Calculated properties

Within LAK, rhombohedral YKS2 [R-3m] (+1.5% uniaxial strain along [11-20]) is found to have a hole effective mass mh* harmonically averaged over directions of 0.662 m_0. Within r2SCAN, monoclinic MoVNbO8 [Cm] (-1% uniaxial strain along [001]) is found to have a hole effective mass mh* harmonically averaged over directions of 2.074 m_0, a total energy per atom referenced to zero strain of 0.612 meV/atom and a uniaxial stress (+ tensile, − compressive) of -1.179 GPa. Li2InGaO4 [P-6m2] was studied in AM05, where its hole effective mass mh* harmonically averaged over directions equals 1.475 m_0. rhombohedral TiSiO4 [R-3m] was studied in PBE (remark: doubtful), where its hole effective mass mh* harmonically averaged over directions equals 1.732 m_0. Within r2SCAN, trigonal HgCd3S4 [P3m1] (+2% uniaxial strain along [11-20]) is found to have a hole effective mass mh* harmonically averaged over directions of 0.306 m_0, a total energy per atom referenced to zero strain of 1.373 meV/atom and a uniaxial stress (+ tensile, − compressive) of 0.916 GPa. monoclinic SnSiO4 [C2] (+2.4% biaxial strain in the (010) plane) was studied in PBE+D3(BJ), where its hole effective mass mh* harmonically averaged over directions equals 4.375 m_0 and its mean in-plane stress σ∥ (positive = tensile) equals 1.431 GPa. rhombohedral YCsF4 [R-3m] was studied in PBEsol (remark: doubtful), where its hole effective mass mh* harmonically averaged over directions equals 4.118 m_0. Within PBE, monoclinic Al3In2Sc3N8 [Cm] (+2.25% biaxial strain in the (010) plane, other dimensions held) is found to have a hole effective mass mh* harmonically averaged over directions of 0.488 m_0, a total energy per atom referenced to zero strain of 13.04 meV/atom and a mean in-plane stress σ∥ (positive = tensile) of 8.113 GPa. monoclinic Sn8SSe4Te3 [Pm] was studied in r2SCAN+rVV10, where its hole effective mass mh* harmonically averaged over directions equals 0.438 m_0. tetragonal Al2YLuO6 [P4/mmm] was studied in r2SCAN, where its hole effective mass mh* harmonically averaged over directions equals 0.750 m_0. Within vdW-DF-cx, cubic perovskite PbCsBr3 is found to have a hole effective mass mh* harmonically averaged over directions of 0.151 m_0. Experiment gives PbCsBr3 (Pnma) a hole mass of 0.26 m_e (angle-resolved photoelectron spectroscopy). calcite CaCO3 [R-3c] (+2.25% shear strain between [1-100] and [0001]) was studied in WC (remark: doubtful), where its hole effective mass mh* harmonically averaged over directions equals 2.323 m_0.